{"compound": "(100)-oriented Zn5S2Te3 surface", "space_group": "No. 119", "system": "8.2 Å film", "method": "DFT-HSE06", "E_vac − E_VBM [eV]": 5.67}
{"compound": "YPt2Ge2", "space_group": "No. 129", "system": "V_Pt⁰ center (4-fold site), 30-atom cell", "method": "vdW-DF3-opt2", "N(E) within ~0.4 eV of EF [states/eV per atom]": 0.482}
{"compound": "NbRuGe", "space_group": "P-6m2", "system": "(11-20) surface, 6.4 Å film", "method": "r²SCAN+D3(BJ)+SOC", "N(E) within ~0.2 eV of EF [states/eV per atom]": 0.888}
{"compound": "Hf2PtS3Se3", "system": "freestanding sheet", "method": "DFT-PBEsol", "calculated largest spacing between adjacent energy levels near the Fermi level [eV]": 0.810, "calculated E_LUMO − E_HOMO [eV]": 0.810}
{"compound": "InBi", "space_group": "P-6m2", "method": "optPBE-vdW", "N(E) within ~0.2 eV of EF [states/eV per atom]": 0.527, "average Fermi velocity [10⁵ m/s]": 10.23}
{"compound": "InBiSe2", "space_group": "R3m", "system": "(11-20) surface, 4.2 Å film", "method": "HSEsol", "E_vac − E_VBM [eV]": 5.24}
{"compound": "W2Re2SSe7", "space_group": "No. 1", "system": "F_i⁰ center, 24-atom cell, from the pure elements", "method": "DFT-HSE06", "remark": "doubtful: it includes the strain energy of another functional's geometry", "formation energy E_f [eV]": -1.75}
{"compound": "CrIr7", "space_group": "No. 225", "system": "Co_Cr center, 1 in 4", "method": "DFT-HSE06", "N(E) within ~0.4 eV of EF [states/eV per atom]": 0.587, "spin polarization near the Fermi level [%]": 13.45, "maximum atom-resolved spin moment [μ_B]": 2.892}
{"compound": "(11-20)-oriented TiTa2NbMo4 surface", "space_group": "No. 166", "system": "4.5 Å film", "method": "DFT-HSE06", "N(E) within ~0.2 eV of EF [states/eV per atom]": 0.981}
{"compound": "Hf2Zr6ON", "space_group": "No. 225", "method": "vdW-DF3-opt1", "volume [Å³ per atom]": 18.3}
{"compound": "SrPdSb", "system": "(11-20)-oriented film, about 9 Å thick (on the ordered crystal's own axes)", "method": "DFT-PBEsol", "workfunction [eV]": 3.90}
{"compound": "LaNiO3", "space_group": "No. 167", "method": "AM05", "calculated E_gap [eV]": 0.00, "experiment": "band gap 0 eV (a metal, no gap)"}
{"compound": "(110)-oriented TaAu5 surface", "space_group": "No. 123", "system": "4.1 Å film", "method": "DFT (LDA)", "remark": "doubtful: it includes the strain energy of another functional's geometry", "surface energy σ [J m-2]": 2.05}
{"compound": "hexagonal VB2", "system": "Co_V center, 25% Co", "method": "MS-B86bl", "N(E) within ~0.4 eV of EF [states/eV per atom]": 0.450}
{"compound": "(10-10)-oriented Ti2Ge surface", "space_group": "No. 189", "system": "11.9 Å film", "method": "DFT-r2SCAN", "workfunction [eV]": 3.96}
{"compound": "Ta5AlSi2", "space_group": "I4/mcm", "method": "PET-OMAD-S (machine-learned potential)", "bulk modulus B0 [GPa]": 191}
{"compound": "(110)-oriented SrSbO2Cl surface", "space_group": "No. 11", "system": "10.5 Å film", "method": "BEEF-vdW", "E_vac − E_VBM [eV]": 6.30}
{"compound": "TeO3", "space_group": "No. 12", "method": "HSE06+D3", "unit cell dimension a [angstrom]": 5.141, "lattice parameter b [angstrom]": 8.902, "lattice parameter c [angstrom]": 5.147, "ρ [g/cm^3]": 5.244, "average nearest-neighbor distance ⟨dNN⟩ [angstrom]": 1.930, "β angle of the conventional unit cell [degrees]": 109.2, "experiment": "TeO3 (α): density 5.07 g/cm³"}
{"compound": "Ni3Ag5Au4In4", "space_group": "No. 215", "method": "TPSS", "remark": "doubtful", "n(193 nm)": 1.251, "optical constant k at λ = 193 nm": 1.609}
{"compound": "(100)-oriented HfSbTe surface", "space_group": "No. 71", "system": "7.7 Å film", "method": "DFT-r2SCAN", "N(E) within ~0.2 eV of EF [states/eV per atom]": 0.430}
{"compound": "Tl5BiSe4", "space_group": "No. 12", "method": "DFT-HSE06", "calculated lowest direct bandgap [eV]": 0.868}
{"compound": "ErPb7S8", "space_group": "No. 139", "system": "far pair", "method": "DFT-PBEsol", "remark": "doubtful", "total magnetization of the cell [μ_B]": 4.886, "maximum atom-resolved spin moment [μ_B]": 2.398}
{"compound": "LaYSeS", "space_group": "R3m", "system": "(11-20) surface, 4.0 Å film", "method": "DFT (LDA)", "workfunction [eV]": 2.97}
{"compound": "Ag2ZnSiO4", "space_group": "No. 82", "method": "DFT-r2SCAN", "unit cell dimension a [angstrom]": 4.997, "lattice parameter c [angstrom]": 8.292}